Within DFT-PBEsol, the (100) surface of MgZn₄SeTe₄ [#44] (4.4 Å film) (remark: doubtful: it includes the strain energy of another functional's geometry) is found to have a surface energy of 0.35 J/m².

The (112̄0) surface of GeS [#160] (3.8 Å film) was studied in DFT-PBEsol, where its electron affinity equals 3.95 eV. Measurements on GeS (Pnma) find an electron affinity of 4.11 eV (photoemission ionisation energy minus band gap).

Within DFT-PBE, the (010) surface of PdNiSi₂ [#26] (17.5 Å film) is found to have a density of states within about 0.2 eV of the Fermi level of 0.413 states/eV per atom.

The (100) surface of rutile-type SiO₂ (6.3 Å film) was studied in DFT-PBEsol, where its calculated band gap equals 4.56 eV. As measured, bulk SiO2 (P42/mnm) has an optical gap of 8.75 eV (single crystal, 290 K, optical absorption threshold).

alpha-CsCl was studied in DFT-PBE, where its bulk modulus equals 14 GPa. Experiment gives it a bulk modulus of 18.27 GPa (CsCl structure, 298 K, from single-crystal elastic constants).

Within SCAN, YOCl [#129] is found to have a calculated band gap of 5.41 eV.

Within DFT-r2SCAN, Pb₆SeTe₅ [#164] is found to have a lattice constant a of 4.583 Å and a lattice constant c of 22.42 Å.

Ga substituting for Si in willemite-II Si3N4 [I-43d] (1 in 12) was studied in PBE0, where its calculated gap between filled and empty levels equals 0.000 eV.

Within HSE06@PBE, a 2D sheet of InS [#160] (2 layers) is found to have an ionization potential of 6.54 eV.

The (11-20) surface of CoNiGe2Si2 [R-3m] (3.9 Å film) was studied in DFT-PBE (remark: doubtful: it includes the strain energy of another functional's geometry), where its surface energy equals 1.13 J/m².

Within DFT-r2SCAN, In2Ga9GeAs12 [P3m1] (far pair) is found to have a lattice constant a of 8.131 Å, a lattice constant c of 20.08 Å and a shortest distance between the two Ge atoms of 6.548 Å.

Ga5PAs2Sb2 [R3m] was studied in SevenNet-0 (machine-learned potential), where its shear modulus (Hill average) equals 18.54 GPa, its Young's modulus (Hill average) equals 49.31 GPa, its elastic constant C11 equals 78.12 GPa, its elastic constant C12 equals 35.78 GPa, its elastic constant C13 equals 31.29 GPa and its elastic constant C33 equals 82.06 GPa.

Within DFT-PBE, Cs₄Sb₃P₃ [#8] is found to have a hole mass (harmonic mean over directions) of 0.572 m_e.

The (11-20) surface of SnSi2Ge3 [P3m1] (6.1 Å film, hydrogen-capped) was studied in DFT-PBEsol, where its surface energy relative to the bulk and H2 molecules equals 0.222 J/m².

Within DFT-HSE06, Al₅As₄Sb [#160] is found to have a calculated smallest direct gap of 1.571 eV.

Within DFT-PBE, the neutral Sb vacancy (V_Sb) (next to 6 Au and 3 Cu) in AuCuSb [#25] (24-atom cell) is found to have a density of states within about 0.4 eV of the Fermi level of 0.314 states/eV per atom.

Within MACE-MPA-0 (machine-learned potential), substitutional I on the S site (I_S) (next to 3 Mo) in W₃MoS₂Se₆ [#156] (1 in 6) (remark: doubtful: it includes the strain energy of another functional's geometry) is found to have a substitution energy of 1.33 eV.

Within DFT-PBEsol, substitutional N on the O site (N_O) (next to 2 Ge and 1 Sn) in GeSnO₄ [#65] (1 in 16) is found to have a substitution energy of 4.31 eV.

Within DFT-PBE, Mn3Sn [P63/mmc] is found to have a lattice constant a of 5.449 Å, a lattice constant c of 4.315 Å, a density of 8.487 g/cm³, a mean distance to the nearest neighbour of 2.532 Å and a shortest distance between two atoms of 2.466 Å. As measured, Mn3Sn (P63/mmc) has a = 5.66, c = 4.52 Å (Ni3Sn (D0_19) type, single-phase alloy near 21.4 at.% Sn, X-ray diffraction).

Within DFT-PBE, Hf₂ZrSnO₈ [#71] is found to have a volume of 12.9 Å³ per atom.

Within PW91, AlB2-type TiB₂ is found to have a density of states within about 0.4 eV of the Fermi level of 0.131 states/eV per atom.

Within PET-MAD-S 1.6 (machine-learned potential), the (11-20) surface of Nb3VC2N2 [P-6m2] (9.1 Å film) is found to have a surface energy of 1.96 J/m².

Within DFT-PBEsol, SrCaCd4Sb4 [C2/m] is found to have a formation energy of -0.48 eV per atom.

Zr2TiNbN4 [C2/m] was studied in DFT-PBE, where its volume equals 11.1 Å³ per atom.

Within DFT-PBEsol, ScAl2GaO6 [R3] is found to have a volume of 9.5 Å³ per atom.

Within PBE+D3(BJ), MoReS2Se2 [Cm] is found to have a volume of 18.2 Å³ per atom.

A sheet of Sn2SSe3 [Pc] (1 layer) was studied in r2SCAN+D3(BJ), where its mean distance to the nearest neighbour equals 2.644 Å, its height between the outermost atoms equals 3.190 Å, its lattice constant a equals 6.544 Å and its lattice constant b equals 7.561 Å.

Within DFT-PBEsol, the (101̄0) surface of ScInGa₂O₆ [#164] (11.5 Å film) is found to have an ionization potential of 6.43 eV.

Within EAM (force field), AlCu [#59] is found to have a volume of 13.1 Å³ per atom. Experimentally, AlCu (C2/m) has a volume of 14.03 Å³/atom (diffraction).

The (11-20) surface of 6R-CaGe2 [R-3m] (6.0 Å film) was studied in DFT-PBEsol, where its work function equals 3.49 eV.

Substitutional Sb on the Te site (Sb_Te) (site 1 of 2) in Cd₅SSe₂Te₂ [#160] (16.7% Sb) was studied in RPBE (remark: doubtful: the moment doesn't fit the electron count, so bands are partly filled on this k-mesh), where its net spin moment of the cell equals 0.556 μB and its largest spin moment on one atom equals 0.215 μB.

Within Stillinger-Weber (force field), the (010) surface of Cd2ZnS2Se [Cm] (8.0 Å film) is found to have a surface energy of 0.92 J/m².